First-principles data

Task: estimate the r²SCAN+D3(BJ) result for S2 Se1 Sn2 Te1 in Pm, #6.
Answer: maximum phonon frequency at Γ (simulation cell) 301.8 1/cm

Task: estimate the mBEEF result for Ni1 Ta2 Ti1 in P4mm, #99.
Answer: formation enthalpy -0.10 eV per atom

Task: estimate the DFT-PBEsol result for B1 Ni2 in P6_3/mmc, #194 (in the Pt2B lattice).
Answer: lowest optical phonon frequency at Γ (imaginary shown as negative) -60.10 1/cm

Task: estimate the DFT-PBEsol result for ordered Zr0.5Ti0.5Se2 in P-1, #2.
Answer: maximum phonon frequency at Γ (simulation cell) 270.6 1/cm

Q: What does DFT-HSE06 give for La1 O10 Pd4 Y3 in Pm, #6 (+2.4% biaxial strain in (001), no Poisson relaxation)?
A: The calculated E_gap is 2.72 eV.

Q: What does HSE06+D3 give for Kr in Pm-3n?
A: The calculated E_gap is 8.45 eV.
When Kr (Fm-3m) is measured, the band gap is 11.6 eV (exciton series limit in absorption and reflection).

Task: estimate the DFT-HSE06 result for Na2 S1 Sn1 Te2 in P3m1, #156 (remark: without LO-TO splitting).
Answer: ω_max(Γ) 244 1/cm

Task: estimate the PET-MAD-S 1.6 (machine-learned potential) result for fcc Pt (uniaxially strained by +1% along [111]).
Answer: volume 15.4 Å3/atom
As measured, unstrained Pt (Fm-3m) has a volume of 15.09 Å³/atom (diffraction).

Q: What does HSE06+BSE give for w-BN ((11-20) biaxial strain, ε = -1%)?
A: The binding energy Eb of the lowest-energy direct exciton is 0.556 eV and the RI at 589 nm (incl. excitons) is 2.189.
Experiment gives unstrained BN (hexagonal, P63/mmc) an exciton binding energy of 150 meV, or 0.15 eV (approximate). Experiment gives unstrained BN (zincblende, F-43m) a refractive index of 2.117 (visible range).

Task: estimate the WC result for MgPtIn in I4mm.
Answer: formation enthalpy -0.54 eV per atom

Q: What does PBEsol on HSE06 bands + spin-orbit coupling give for K1 Li2 P1 in R-3m, #166?
A: The direction-averaged μe at 300 K is 91.77 cm² V⁻¹ s⁻¹, the basal-plane component of the electron mobility tensor at 300 K is 76.75 cm² V⁻¹ s⁻¹ and the electron mobility along the c axis at 300 K is 121.8 cm² V⁻¹ s⁻¹.

Task: estimate the BEEF-vdW result for Ca2 O7 Sr1 Ti2 in I4/mmm, #139.
Answer: hole effective mass mh* harmonically averaged over directions 1.365 m_0

Task: estimate the TASK result for La1 Na1 O4 Zr1 in P4/nmm, #129 (remark: doubtful).
Answer: hole effective mass mh* harmonically averaged over directions 5.891 m_0

Q: What does DFT-r2SCAN give for Al2 Li2 S3 Se1 in C2, #5 (remark: doubtful)?
A: The hole effective mass mh* harmonically averaged over directions is 0.769 m_0.

Task: estimate the MACE-MPA-0 (machine-learned potential) result for O5 S1 W2 in P4mm, #99 ((110) biaxial strain, ε = +0.5%) (remark: doubtful: it relaxed to a cell whose proportions differ from the given one's by over 8%; without LO-TO splitting).
Answer: ω_max(Γ) 998 1/cm

Task: estimate the PET-OMAD-S (machine-learned potential) result for ZnSiN2 in I-42d.
Answer: shear modulus (VRH average) 111.0 GPa, E_VRH 281.5 GPa, c11 298.0 GPa, c12 149.1 GPa, c13 160.4 GPa and c33 282.7 GPa